DFT results

When tetragonal TiZnMg2 (space group No. 123) is calculated with SevenNet-l3i5 (machine-learned potential), the lowest optical phonon frequency at Γ (imaginary shown as negative) is 142.5 1/cm.

We ran optB88-vdW on SnGeSi4N8 (space group Pm) and found that its theoretical band gap is 3.02 eV.

When Cd5S4Se (space group I4/m) (-1% uniaxial strain along [001]) is calculated with r2SCAN, the mean atomic volume is 20.8 Å3/atom.

We ran LDA on rhombohedral In2Al3P5 (space group No. 160) (under biaxial strain of +2% in the (0001) plane) and found that its effective mass of electrons is 0.36 m0.

When monoclinic HfCl4 (space group No. 13) (under biaxial strain of -1% in the (001) plane) is calculated with rev-vdW-DF2, the lattice parameter a is 6.225 angstrom, the lattice parameter b is 7.279 angstrom, the cell length c is 6.184 angstrom, the mass density is 3.996 g cm⁻³, the mean NN distance is 2.380 angstrom and the minimum first-shell distance around Cl is 2.312 angstrom. Experiment gives HfCl4 (P2/c) a = 6.327, b = 7.377, c = 6.2 Å (diffraction, on the paper's own axes). Experiment gives unstrained HfCl4 (P2/c) a density of 3.9 g/cm³.

We ran r2SCAN on PtTl2F6 (space group P-3m1) and found that its mean atomic volume is 16.2 Å3/atom.

When trigonal TaMoSi2C4 (space group No. 156) is calculated with mBEEF, the density of states within about 0.2 eV of the Fermi energy is 0.390 states/eV per atom.

We ran r2SCAN on monoclinic Pd4CuAu (space group No. 12) and found that its average Au-site bond length (12 nearest neighbors) is 2.777 angstrom.

We ran r2SCAN on tetragonal Ca2MgSi2Se7 (space group No. 113) and found that its mean atomic volume is 27.4 Å3/atom.

We ran LDA on 1T-NbS2 (space group P-3m1) (-1.5% uniaxial strain along [0001]) and found that its density of states within about 0.2 eV of the Fermi energy is 0.620 states/eV per atom and its average band velocity magnitude at E_F is 4.391 10⁵ m/s.

We ran r2SCAN on tetragonal Au5Ga3 (space group No. 123) and found that its mean atomic volume is 17.3 Å3/atom.

We ran MACE-MPA-0 (machine-learned potential) on tetragonal IrAuCd2In2 (space group No. 123) and found that its mean atomic volume is 23.3 Å3/atom.

We ran OFR2 on tetragonal U2RhTl8 (space group No. 123) and found that its total magnetic moment per atom is 0.41 μB per atom.

We ran MACE-MPA-0 (machine-learned potential) on orthorhombic PdPt5B2 (space group No. 71) (remark: without LO-TO splitting) and found that its top zone-centre optical mode is 490 1/cm.

We ran LDA on tetragonal RuCuAl4 (space group No. 123) (under biaxial strain of +1.5% in the (001) plane) and found that its mean atomic volume is 16.1 Å3/atom.

When tetragonal SrMoCO2 (space group No. 123) is calculated with PET-OMAD-S (machine-learned potential), the bulk modulus K is 188 GPa.

When monoclinic BaMg2Si2O7 (space group No. 15) (uniaxial strain ε = -2% along [100]) is calculated with r2SCAN+D3(BJ)-ATM+SOC, the theoretical band gap is 5.59 eV.

When tetragonal Sr2HfSnO6 (space group No. 123) is calculated with PBEsol, the mean atomic volume is 13.6 Å3/atom.

We ran HSE06+D3 on rhombohedral ZrSe2 (space group No. 166) and found that its theoretical E_g (direct) is 1.887 eV, its shear modulus (VRH average) is 13.49 GPa, its Young's modulus E in the Hill approximation is 34.45 GPa, its elastic stiffness constant C11 is 111.5 GPa, its elastic stiffness constant C12 is 21.61 GPa and its elastic stiffness constant C13 is 4.89 GPa. When ZrSe2 (P-3m1) is measured, the smallest direct gap is 1.61 eV.

We ran HSE06 on orthorhombic Cs2PtBi2 (space group No. 63) and found that its theoretical band gap is 0.92 eV.

When tetragonal FeGa4Al (space group No. 140) (uniaxial strain ε = +2% along [110]) is calculated with r2SCAN, the density of states within about 0.4 eV of the Fermi energy is 0.397 states/eV per atom, the spin polarisation in the vicinity of the Fermi level is -33.31 % and the largest on-site spin moment is 1.603 μB.

We ran HSE06+D3 on triclinic C10H6O2 (space group No. 2) and found that its effective mass of electrons is 2.30 m0.

We ran HSE06 on tetragonal Fe6InGe (space group No. 123) (remark: doubtful: it relaxed to a cell whose proportions differ from the given one's by over 8%) and found that its density of states within about 0.2 eV of the Fermi energy is 0.410 states/eV per atom, its spin polarisation in the vicinity of the Fermi level is -49.98 % and its largest on-site spin moment is 3.178 μB.

We ran PET-MAD-S 1.6+D3(BJ) (machine-learned potential) on trigonal SrGaSiH (space group No. 156) and found that its mean atomic volume is 18.3 Å3/atom. As measured, SrGaSiH (P3m1) has a volume of 19.00 Å³/atom (diffraction).

We ran LDA on hexagonal TiO2 (space group No. 194) and found that its theoretical E_g (direct) is 3.281 eV. In experiments on TiO2 (anatase, I41/amd), the smallest direct gap is 3.5 eV.

When tetragonal YPd5Al2 (space group No. 139) (pressurized to 5 GPa) is calculated with r2SCAN, the lattice parameter a is 4.072 angstrom, the cell length c is 14.71 angstrom, the mass density is 9.188 g cm⁻³, the mean NN distance is 2.622 angstrom, the minimum first-shell distance around Al is 2.537 angstrom and the distance from Al to its farthest first-shell neighbor is 2.881 angstrom. Experiment gives YPd5Al2 (tetragonal ZrNi2Al5-type, I4/mmm) at ambient pressure a = 4.121, c = 14.822 Å (powder, X-ray diffraction).

When tetragonal CClN (space group No. 107) is calculated with HSE06+D3, the lattice parameter a is 5.118 angstrom, the cell length c is 5.654 angstrom, the mass density is 1.378 g cm⁻³ and the mean NN distance is 1.306 angstrom.

We ran optB88-vdW on rhombohedral CuAlTe2 (space group No. 160) and found that its density of states within about 0.2 eV of the Fermi energy is 0.108 states/eV per atom.

When Nb2MoWS8 (space group Pmm2) is calculated with HSE06+D3(BJ) (remark: doubtful: it includes the strain energy of another functional's geometry), the E_form is -1.12 eV/atom.

When VCuAl (space group P4/nmm) is calculated with PBEsol, the density of states within about 0.2 eV of the Fermi energy is 0.542 states/eV per atom.

We ran PBEsol on PdNi2 (space group C2/m) and found that its theoretical band gap is 0.00 eV.

When CrZnO2 (space group R-3m) is calculated with LDA, the theoretical band gap is 0.00 eV.